DFT results

SrMgSeTe (space group R3m), (11-20) surface, 8.7 Å film by AM05 => electron affinity 2.42 eV
Sn2GeSiO8 (space group Pmmm) by PBE => unit-cell edge length a 3.035 Å, cell parameter along the b axis 6.424 Å, lattice parameter c 6.579 Å
ordered Ta2Mo0.5W0.5CN2 (space group Cm) by PET-OMat-S (machine-learned potential) => volume 10.8 Å^3/atom
TaMoTe2Se2, sheet by r2SCAN (remark: doubtful) => vacuum work function 5.17 eV
TiGe2O6 (space group C222) by vdW-DF-cx => calculated VBM–CBM gap 3.81 eV
L1₁-ordered PtCu, neutral vacant copper site, 32-site supercell, μ_Cu at the Cu-rich limit by PBE => defect formation energy 1.10 eV
SrAg2AlSb (space group I4mm), sodium atom occupying a strontium lattice site, site fraction 1/5 by PBEsol => density of electronic states g(E) within roughly 0.4 eV on either side of the Fermi level 0.295 states/eV per atom
YCI (space group C2/m), neutral vacant yttrium site, pure-element reservoirs, 24-atom supercell by LDA (remark: doubtful: it includes the strain energy of another functional's geometry) => defect formation energy 4.73 eV
Al2CO (space group P-6m2), neutral vacant carbon site, pure-element reservoirs, 32-atom supercell by r2SCAN => defect formation energy 5.13 eV
YSi2TaO8 (space group I-4m2), neutral Ta-on-Si antisite (site 2 of 2), 36-atom cell by PBEsol => calculated maximum bandgap in the neighbourhood of the Fermi energy 3.313 eV, calculated ε(lowest unoccupied) − ε(highest occupied) 0.039 eV
M'-YTaO4(010) surface (space group P2/c), film thickness 11.1 Å by LDA => electron affinity 3.71 eV
Mg5In (space group P-62m), neutral vacant magnesium site (next to 3 In and 9 Mg), supercell of 36 atoms by PBE => mean outward relaxation of the nearest neighbours around the defect -0.035 Å, maximum change in position of a host atom 0.080 Å
epsilon-Ag3Sn(100) surface, film thickness 9.8 Å by PBE+D3(BJ) (remark: doubtful: it includes the strain energy of another functional's geometry) => surface energy γ 1.05 J m-2
Sb2Te3(010) surface (space group Immm), film thickness 6.2 Å by LDA (remark: doubtful) => density of electronic states g(E) within roughly 0.2 eV on either side of the Fermi level 0.435 states/eV per atom
TiNbSi4 (space group P21/m) by WC => density of electronic states g(E) within roughly 0.4 eV on either side of the Fermi level 0.410 states/eV per atom
Sc8InGaAl2N12 (space group P-1) by PBE0 => calculated VBM–CBM gap 2.54 eV
C14 ZrAl2, indium atom occupying an aluminum lattice site (site 1 of 2), site fraction 1/24 by PBEsol => density of electronic states g(E) within roughly 0.4 eV on either side of the Fermi level 0.380 states/eV per atom
In2TeS, sheet by MS2 => electron affinity 3.52 eV
AlGaMgO4 (space group R3m), neutral vacant oxygen site (next to 3 Ga), pure-element reservoirs, 28-atom supercell by SevenNet-l3i5 (machine-learned potential) => defect formation energy 3.48 eV
rutile VO2(100) surface, film thickness 11.3 Å by vdW-DF2 => total magnetic moment per atom 0.33 μB per atom
In3PAsSb(010) surface (space group Cm), film thickness 4.4 Å by r2SCAN => ionization potential (IP) 5.30 eV
orthorhombic ZnCl2 by PBEsol => volume 25.4 Å^3/atom; vs experiment: ZnCl2 (P21/c): volume 25.10 Å³/atom (diffraction)
MoSiC2 (space group P-4m2), neutral carbon-on-silicon antisite defect, +1% biaxial strain in the (001) plane of the ordered structure, 32-atom supercell by PBE => density of electronic states g(E) within roughly 0.4 eV on either side of the Fermi level 0.486 states/eV per atom
ordered Hf0.5Zr0.5C(11-20) surface (space group P-6m2), film thickness 10.0 Å by PBEsol => surface energy γ 3.64 J m-2
GaSb, (110) film, approx. thickness 11 Å, As instead of the outermost Sb by PBE => electron affinity 4.26 eV
ordered PbS0.75Te0.25(100) surface (space group C2/m), film thickness 7.1 Å by PBE => calculated VBM–CBM gap 0.45 eV
ZrTiNbN3 (space group Imm2) by r2SCAN => density of electronic states g(E) within roughly 0.2 eV on either side of the Fermi level 0.377 states/eV per atom
HfVSe2Te2 (space group Pm) by PBE+D3(BJ) => total magnetic moment per atom 0.22 μB per atom
TaMoCo2(110) surface (space group Pmmm), film thickness 4.3 Å by SevenNet-0 (machine-learned potential) => surface energy γ 1.79 J m-2
InBTeF4 (space group F-43m) by PBE => formation energy from the elements -1.94 eV per atom
CdZnS2 (space group R3m) by MACE-MPA-0 (machine-learned potential) => formation energy from the elements -0.70 eV per atom
ordered Hf0.5Zr0.5O2(100) surface (space group I-4m2), film thickness 8.0 Å by HSE06@PBE => calculated direct band gap 6.220 eV